Simulation summary

Compound  Space group  System  Functional  Remark  Result  lab value
gaseous MoS3  -  name: molybdenum trisulfide  ωB97M-V//ωB97X-D3(BJ)  -  S(3p) character of the hole left by vertical ionisation 100 %; r_rms (ionized orbital, vertical ionization) 2.3 Å  -
iridium monosilicide (IrSi)  Pnma  (101) surface plane, outer planes as cut: Si/Ir2/Ir2/Si at depths of 0.0/0.2/1.9/2.1 Å, axes: 5.6 × 3.3 × 6.3 Å  RPBE//rev-vdW-DF2  not checked against measurements  work function 4.73 eV  IrSi (Pnma): work function 5.08 eV (photoemission in UHV)
the reaction Ti(CH3)2(Cp)* → Ti(CH3)2* + (Cp)* on Si-terminated C49-TiSi2(021) (axes a < c < b)  -  -  harmonic transition-state theory on rev-vdW-DF2  this method missed its lab check on barriers; a bond is so stretched that an adsorbate may be little more than its pieces  base-10 logarithm of the per-site reverse rate constant in s⁻¹ at 300 °C and unit coverages 3.2  -
Cp adsorbed on Ru(10-11)  -  -  r2SCAN+rVV10//rev-vdW-DF2  the same calculation in rev-vdW-DF2 missed its lab check  energy of formation from CH4(g) and H2(g) 3.70 eV  -
second transition state in the aqueous oxidation of the In-P bond of In(OH)2(H2O)-PH2 (a cluster model of InP) by Cl2  -  3 further explicit waters, etchant at 1 mol/L, multistep oxidation; at this point: In-P breaks  B3LYP-D4/C-PCM  -  In(central)–P(leaving) bond length 3.377 Å; magnitude of the imaginary vibrational frequency 36 1/cm  -
BH3(a) → BH2(a) + H(a) on the Rh(211) facet  -  -  harmonic transition-state theory on optB88-vdW//rev-vdW-DF2  the same calculation in rev-vdW-DF2 missed its lab check on barriers  base-10 logarithm of the forward reaction rate constant in s⁻¹ at 200 °C 12.2; base-10 logarithm of the forward reaction rate constant in s⁻¹ at 300 °C 12.5; base-10 logarithm of the forward reaction rate constant in s⁻¹ at 400 °C 12.7; base-10 logarithm of the per-site reverse rate constant in s⁻¹ at 300 °C and unit coverages 8.1; log10 of the probability of reaction per surface impingement from the gas at 300 °C 0.0  -
aniline adsorbed on Si(100)-(2×1), with one NH2 and one H on each dimer, and every NH2 on the same side of the row  -  coverage 0.85 per nm², intact  r2SCAN+rVV10  -  Bader charge on the adsorbate (net, positive for electron loss) 0.00 e; change in vacuum level on adsorption 0.13 eV  -
rutile tin(IV) oxide  -  Sn monovacancy complexed with a Ta-for-Sn substitution, charge -3, atom: O with 2 Sn at 1.92 to 1.95 Å, 2.2 Å from the defect  PBEsol ΔSCF on r2SCAN geometries  such values missed their lab check  O 1s XPS chemical shift relative to the defect-free host -2.45 eV  -
low quartz (silicon(IV) oxide)  -  Mg-for-Si substitution complexed with a C-for-O substitution, q = 0, S = 1, approximate C1 symmetry  PBEsol on HSE06 geometries  the ground state is unsure  summed spin population Σρ(C) 1.50 electrons; summed spin population Σρ(Mg) 0.01 electrons; summed spin population Σρ(O) 0.36 electrons; summed spin population Σρ(Si) 0.13 electrons  -
gaseous RhF2(NH2)  -  name: amidodifluororhodium  ωB97X-D3(BJ)  a ground state's spin is unsure  Hirshfeld charge on Rh 0.61 e; Hirshfeld charge q(F) per atom -0.35 e; net Hirshfeld charge on the amido (NH2) group 0.09 e; Hirshfeld ρs(Rh) 1.31; Hirshfeld atomic spin population of each F 0.10; Hirshfeld spin population on the NH2 ligand 0.50  -
interstitial H in non-crystalline In-Ga oxide of metal ratio In:Ga = 2:1  -  180-atom cell, configuration 1  HISS + transition-state theory with r2SCAN prefactors  a learned potential made the glass; the activation energy is too high, to judge by measurements  lg(D / cm² s⁻¹) at 100 °C for q = +1 -18.5; lg(D / cm² s⁻¹) at 200 °C for q = +1 -14.8; lg(D / cm² s⁻¹) at 300 °C for q = +1 -12.5; lg(D / cm² s⁻¹) at 400 °C for q = +1 -10.9  -
the aqueous conversion of [BiCl4(H2O)2]⁻ (octahedral, singlet) to [BiCl4(H2O)]⁻ (square pyramidal, singlet)  -  balanced by liquid water  r2SCAN-D4/SMD//B3LYP-D4 with no outer waters  not checked against measurements  standard Gibbs free energy change at 25 °C -3.1 kJ/mol  -
amorphous SiOCN with 11% H (modelled as Si40O40N18C10H14)  -  reaction Si-N + H2O → Si-OH + H-N of one molecule with one Si-N bond, at one 1.75 Å bond picked for a low product, with the attacked Si bonded to 2 O and 2 N, and the leaving N to 3 Si at angles of 125° and 126° to the bond, with the molecule beside it, before it reacts  r2SCAN+rVV10  the glass is a bond-switching model  net charge on the attacked Si by Bader partitioning 3.18 e; partial charge (Bader) on the leaving N -2.29 e; Bader charge of the oxygen from the molecule -1.27 e; AIM charge on the hydrogen atom being transferred 0.63 e  -
gas-phase dissociative attachment (e + ZnH(CF3) → CF3⁻ + ZnH)  -  -  CCSD(T)//ωB97X-D3(BJ)  not checked against measurements  0 K thermochemical limit for the reaction 1.55 eV  -
antipolar orthorhombic (Pbca) HfO2 with La on 12.5% of the cation sites, Ge on 6.25% of the cation sites and compensating vacancies on 3.12% of the O sites  -  stress-free, one quasi-random Hf26La4Ge2O62 cell  r²SCAN  not checked against measurements  shortest pseudocubic lattice parameter 5.087 Å; intermediate-length cell edge in the pseudocubic setting 5.143 Å; largest pseudocubic lattice parameter 5.279 Å  -
gaseous AsH2(NMe2)  -  name: (dimethylamino)arsine  ωB97M-V without VV10//ωB97X-D3(BJ)  not checked against measurements  mean electronic polarisability at zero frequency 10.2 Å³  -
wet-etch step in which OH⁻(aq) cleaves the Si-Si bond of SiH3-SiH3 (cluster model of Si)  -  3 extra explicit H2O, [etchant] = 1 M, associative pathway  ωB97M-V/SMD//B3LYP-D4  this method missed its lab check  electronic energy of the reactant complex relative to the isolated reactants -16.6 kJ/mol; electronic energy of transition state 1 (silicon–oxygen bond formation) referenced to the infinitely separated reactants -13.8 kJ/mol; electronic energy of INT1 (adduct) relative to the isolated reactants -28.8 kJ/mol; E_elec of the Si–Si cleavage transition state TS2 relative to the sum of the isolated reactant energies -17.0 kJ/mol; INT2 electronic energy relative to infinitely separated reactants (bond broken, new substituent on the central atom) -24.9 kJ/mol; E_elec(TS3, H transfer) − ΣE_elec(isolated reactants) -23.3 kJ/mol  -
N occupying the oxygen site in amorphous 1:1:2 In-Ga-Zn oxide  -  at an O site with original bond lengths of 1.96, 1.97 and 2.12 Å (Zn–O) and 2.17 Å (In–O)  DD-PBE0  a learned potential made the glass; not checked against measurements, and a related check on crystals missed; a single hole may be bound too weakly; one site in one model  effective U of the defect 0.98 eV  -
hydroxylated MgO(111), with 13.1 bridging OH per nm²  -  band of the rock of CH3 bonded to Si (the 2nd highest in wavenumber of 3 such; 2 modes per cell) at the reacting site after the step O-H* + SiMe3(NMe2) → O-SiMe3* + HNMe2, 0.9 nm² surface cell  PBEsol  not checked against measurements; the product may have lower forms  infrared intensity per cell for polarization perpendicular to the surface 0.0 km/mol  -
van der Waals stack of two oppositely oriented SnS2 monolayers in the AbC AcB arrangement  -  at 4 GPa vertical pressure, sites listed from the bottom up, capitals for anions  r2SCAN+rVV10  not checked against measurements  interlayer distance between facing atomic planes 2.627 Å; out-of-plane potential difference (top minus bottom, in vacuum) 41.4 mV; interlayer shear mode (SM) frequency for rigid layers 32.7 1/cm; layer-breathing phonon frequency with the layers treated as rigid 55.4 1/cm; site-averaged interlayer electrostatic potential difference φ_upper − φ_lower 40.8 mV; sheet density of electrons donated by the lower layer to the upper layer -1.45 ×10¹² cm⁻²  -
wurtzite Al0.75Sc0.25N with 8.33% Ca and 8.33% Ti on the cation sublattice  -  single-domain, fully relaxed Al28Sc12Ti4Ca4N48 supercell, one special quasi-random structure  LDA  not checked against measurements  piezoelectric tensor element e33 2.74 C/m2; piezoelectric tensor element e31 -0.74 C/m2; piezoelectric tensor element e15 -0.27 C/m2; thin-film piezoelectric stress constant e31,f (clamped) -2.78 C/m2  -
clean (111) surface of platinum  -  HfCl4 adsorbed on a full inhibitor layer of (dimethylamino)trimethylsilane (bound by SiMe3(NMe2) → SiC5H14N* + ½ H2; 1.8 per nm²), surface cell area 1.67 nm²  r2SCAN+rVV10  not checked against measurements; it binds more strongly between the inhibitors  adsorption energy of the intact molecule, negative when bound -0.51 eV  -
bare W(110)  -  reaction Zr(NMe2)4 → C8H23N4Zr* + H* (by C-H scission; Zr(NMe2)4 = tetrakis(dimethylamido)zirconium) at a full inhibitor layer of (dimethylamino)trimethylsilane (bound by SiMe3(NMe2) → SiC5H14N* + ½ H2; 2.0 per nm²), 1.48 nm² cell  rev-vdW-DF2//r2SCAN+rVV10  not checked against measurements; an unconfirmed saddle; the inhibitors move aside, over an unknown barrier  saddle-point energy relative to the isolated reactants 0.38 eV; transition-state energy relative to the adsorbed state 0.96 eV; change in transition-state energy on inhibition, inhibited minus uninhibited, most favourable site on each surface 3.58 eV  -
reactant complex for HfCl4 + Si(NH2)(OSiH3)3 → Hf(NHSi(OSiH3)3)Cl3 + HCl in the gas phase  -  singlet; second reactant: a molecular model of an amino group on oxide; surface modeled: silicon oxynitride  PW6B95-D3(BJ)//ωB97X-D3(BJ)  not checked against measurements  enthalpy at 298 K with respect to the infinitely separated reactants -129.5 kJ/mol  -
gaseous ZrClBr  -  name: bromochlorozirconium  ωB97M-V//ωB97X-D3(BJ)  not a one-electron transition, so may not be a spectrum's first strong band  E(cation//cation) − E(cation//neutral) -0.25 eV  -
the gas-phase dissociation MoO(NH2)⁺ → MoO + NH2⁺  -  -  ωB97M-V//ωB97X-D3(BJ)  not checked against measurements  energy of dissociation at 0 K 7.58 eV  -
m-hafnium(IV) oxide  -  interstitial Fe atom, charge -1, spin 1/2, about C1 symmetry, nucleus: Hf with 7 O at 2.04 to 2.25 Å, 4.43 Å from the atom with the most spin  DD-PBE0 on HSE06 geometries  hardly checked against measurements for such a metal; the orbital term is left out, and may be large; the isotropic part lacks core polarization  isotropic component of the ¹⁷⁷Hf hyperfine tensor 10.7 MHz; dipolar ¹⁷⁷Hf hyperfine coupling constant T (A∥ = a_iso + 2T) 0.87 MHz  -
(0001) LaF3  -  reaction La* + 3 F* + 3 Ga(NMe2)3(g) → La vacancy + La(NMe2)3(g) + 3 GaF(NMe2)2(g) at a top La atom (originally bonded to 9 F), 1.33 nm² supercell  ωB97M-V//r2SCAN+rVV10  r2SCAN+rVV10 missed its lab check on which materials etch  overall reaction energy, normalized per atom removed 9.05 eV  -
Mo(110), with half a layer of O in threefold hollows (2×1)  -  C atom (bonded to 2 H, C and Zn, and to Mo of the surface) of intact adsorbed ZnEt2, coverage 0.89 per nm²  r2SCAN+rVV10  at best metastable, as a reacted form is lower  length of the shortest carbon–hydrogen bond 1.10 Å; max. C-H bond distance 1.12 Å; bonded C–C distance 1.52 Å; r(C-Zn) 2.06 Å; r(C_ads–Mo_surf) 2.56 Å; vertical offset Δz from the highest non-H atom of the pre-adsorption surface 1.5 Å  -
gaseous ZnEt(NHtBu)⁻  -  doublet, anion of: (tert-butylamido)(ethyl)zinc  ωB97X-D3(BJ)  the ion is at best metastable  Hirshfeld charge on Zn -0.01 e; Hirshfeld charge on the ethyl group -0.47 e; Hirshfeld charge on the tert-butylamido ligand -0.51 e; Hirshfeld ρs(Zn) 0.70; Hirshfeld spin population summed over the atoms of the ethyl ligand 0.19; Hirshfeld spin population on the tert-butylamido ligand 0.11  -
dinickel silicide (Ni2Si)  Pnma  randomly distributed substitutional Si on Ni sites, defect-to-lattice-site ratio 6.2:100, corresponding to 9% of the nickel positions  r2SCAN on PBEsol geometries  -  estimated relative weight of Si states in the Fermi-level PDOS 10 %; estimated relative weight of Ni states in the Fermi-level PDOS 90 %  -
oxygen vacancy in low-density amorphous InGaZnO4 (5.24 g/cm³)  -  168-atom cell, configuration 1  DD-PBE0 + transition-state theory with r2SCAN prefactors  a learned potential made the glass; not checked against measurements; corrected for the glass's own relaxation  log10 D_eff [cm²/s] (T = 100 °C, EF = CBM, trapping at q = 0) -39.9; log10 D_eff [cm²/s] (T = 200 °C, EF = CBM, trapping at q = 0) -31.6; log10 D_eff [cm²/s] (T = 300 °C, EF = CBM, trapping at q = 0) -26.3; log10 D_eff [cm²/s] (T = 400 °C, EF = CBM, trapping at q = 0) -22.6  -